First-principles data

## β-Sn3N4
HSEsol results
theoretical energy gap: 1.31 eV
observed: Sn3N4 (γ, spinel, Fd-3m): band gap = 1.55 eV

## Sn2Ir (Fm-3m)
PET-OMAD-S (machine-learned potential) results
bulk modulus B0: 120 GPa

## PbGe3S4 (Pm)
r²SCAN+rVV10 results
directionally averaged hole effective mass (harmonic mean): 1.212 m_0

## MoWS4 (P-6m2), ε_[11-20] = +2.4%, uniaxial
PBE+D3(BJ) results
remark: without LO-TO splitting
highest phonon wavenumber at q = 0 (without LO–TO splitting): 463 1/cm

## ReMoSe4 (P-6m2), at p = 3 GPa
SCAN results
density of states N(E) averaged over approximately EF ± 0.2 eV: 0.437 states/eV per atom

## SiC (Pnnm)
PBEsol results
remark: without LO-TO splitting
highest phonon wavenumber at q = 0 (without LO–TO splitting): 946 1/cm
observed: SiC (3C (zinc blende), F-43m): highest zone-centre phonon = 797.5 cm⁻¹ (292 K, FTIR reflectance)

## CoRhRuNb (Pmmm), (001)-plane biaxial strain: +1.5%
LDA results
density of states N(E) averaged over approximately EF ± 0.2 eV: 0.929 states/eV per atom
Fermi velocity averaged over the Fermi surface: 3.935 10⁵ m/s

## Al2Ir (P4/mmm)
RPBE results
average volume per atom: 17.6 A^3/atom

## CdBaF2Cl2 (R-3m)
PBE results
E_f: -2.07 eV atom⁻¹

## GeHfO3 (Pm-3m), with the lattice vectors of GeTiO3
HSE06 results
theoretical energy gap: 2.86 eV

## HgLiAs3O6 (R3)
MACE-MPA-0 (machine-learned potential) results
bulk modulus B0: 23 GPa

## ZrPbO3 (P4mm), (001)-plane biaxial strain: -2.25%
PBE results
theoretical energy gap: 2.22 eV